First-principles data

| Compound | Symmetry | System | observed | Theory | Remark | Result |
|---|---|---|---|---|---|---|
| LaFe4P12 | Im-3 | - | - | RPBE | doubtful | density of states within about 0.4 eV of the Fermi level 0.293 states/eV per atom |
| monoclinic Ga$_{4}$Al$_{3}$N$_{4}$As$_{3}$ | Cm | - | - | PBEsol | - | density of states within about 0.4 eV of the Fermi level 0.069 states/eV per atom |
| monoclinic HfVO$_{4}$ (hafnium vanadium oxide) | P2$_{1}$/c | - | - | PBEsol | doubtful | density of states within about 0.4 eV of the Fermi level 0.420 states/eV per atom; spin polarisation near the Fermi level 95.67 % |
| trigonal ordered Ta$_{0.375}$Nb$_{0.625}$C | P3m1 | - | - | r2SCAN | - | density of states within about 0.4 eV of the Fermi level 0.714 states/eV per atom |
| hexagonal intermetallic CaMg$_{4}$Y | P$\bar{6}$m2 | - | - | PBE | - | density of states within about 0.4 eV of the Fermi level 0.830 states/eV per atom |
| Mo$_{3}$AlC$_{2}$ MAX phase | - | - | - | PBEsol | - | density of states within about 0.4 eV of the Fermi level 0.706 states/eV per atom |
| monoclinic ZrMo$_{3}$Te$_{8}$ (zirconium molybdenum telluride) | Pm | under 2 GPa pressure | - | LDA | - | density of states within about 0.4 eV of the Fermi level 0.502 states/eV per atom |
| L12 Pt3Mn | Pm-3m | spins ferromagnetic | Pt3Mn (Pm-3m): ordered moment = 3.6 μB (for Mn, 77 K, neutron diffraction with magnetization) | r2SCAN+rVV10 | - | density of states within about 0.4 eV of the Fermi level 0.672 states/eV per atom; spin polarisation near the Fermi level 17.37 %; largest spin moment on one atom 4.031 μB |
| ScB5N6 | P-6m2 | - | - | LDA | - | density of states within about 0.4 eV of the Fermi level 0.128 states/eV per atom |
| trigonal intermetallic Li$_{13}$Sn$_{5}$ | P$\bar{3}$m1 | - | - | MS2 | - | density of states within about 0.4 eV of the Fermi level 0.184 states/eV per atom |
| orthorhombic intermetallic Fe$_{3}$Co$_{2}$Ni$_{7}$ | Pmmm | biaxially strained by -1% in the (001) plane | - | PBE | - | density of states within about 0.4 eV of the Fermi level 0.820 states/eV per atom; spin polarisation near the Fermi level -55.21 %; largest spin moment on one atom 2.789 μB; energy relative to the unstrained cell 1.796 meV/atom; mean in-plane stress, positive in tension -2.522 GPa |
| orthorhombic WSi$_{3}$O$_{8}$ | Pmm2 | - | - | r2SCAN | - | density of states within about 0.4 eV of the Fermi level 0.197 states/eV per atom |
| trigonal ordered In$_{0.5}$Ga$_{1.5}$SbN$_{3}$ | P3m1 | constrained to the InGa$_{3}$Al$_{2}$N$_{6}$ lattice | - | PBE | - | density of states within about 0.4 eV of the Fermi level 0.132 states/eV per atom |
| trigonal Si$_{2}$CGe | P3m1 | - | - | GFN1-xTB (tight binding) | - | density of states within about 0.4 eV of the Fermi level 0.102 states/eV per atom |
| orthorhombic ordered Mg$_{0.75}$Cd$_{0.25}$CuO$_{2}$ | Amm2 | - | - | r2SCAN | - | density of states within about 0.4 eV of the Fermi level 0.276 states/eV per atom |
| monoclinic Zr$_{8}$C$_{3}$N$_{5}$ | Cm | - | - | WC | - | density of states within about 0.4 eV of the Fermi level 0.269 states/eV per atom |
| orthorhombic RuCo$_{2}$PdSi$_{8}$ (ruthenium cobalt palladium silicide) | Pmmm | - | - | LDA | - | density of states within about 0.4 eV of the Fermi level 0.322 states/eV per atom |
| monoclinic Ti$_{5}$Nb$_{2}$N$_{7}$ (titanium niobium nitride) | C2/m | C2/m ordering, 33% unlike pairs | - | MS2 | - | density of states within about 0.4 eV of the Fermi level 0.410 states/eV per atom |
| AlB5P6 | Amm2 | at 2 GPa | - | vdW-DF-C09 | - | density of states within about 0.4 eV of the Fermi level 0.083 states/eV per atom |
| MoSiO4 | Cmmm | on the lattice of MoGeO4 | - | LDA | - | density of states within about 0.4 eV of the Fermi level 0.408 states/eV per atom; largest spin moment on one atom 0.586 μB |
| rhombohedral RuCo$_{2}$Ni$_{2}$Si$_{10}$ (ruthenium cobalt nickel silicide) | R3m | biaxially strained by +2.4% in the (0001) plane | - | r2SCAN | - | density of states within about 0.4 eV of the Fermi level 0.290 states/eV per atom |
| orthorhombic intermetallic Fe$_{3}$CoPt$_{4}$Ni$_{4}$ | Pmm2 | - | - | r2SCAN | - | density of states within about 0.4 eV of the Fermi level 0.639 states/eV per atom; spin polarisation near the Fermi level -50.59 %; largest spin moment on one atom 3.376 μB |
| orthorhombic TiNbSi$_{4}$ (titanium niobium silicide) | Pmma | biaxially strained by -3% in the (001) plane | - | PBEsol | - | density of states within about 0.4 eV of the Fermi level 0.346 states/eV per atom; energy relative to the unstrained cell 33.17 meV/atom; mean in-plane stress, positive in tension -12.85 GPa |
| monoclinic ordered Hf$_{0.5}$Zr$_{0.5}$NbO$_{4}$ | P2/m | uniaxially strained by +1.6% along [001] | - | PW91 | doubtful | density of states within about 0.4 eV of the Fermi level 0.634 states/eV per atom |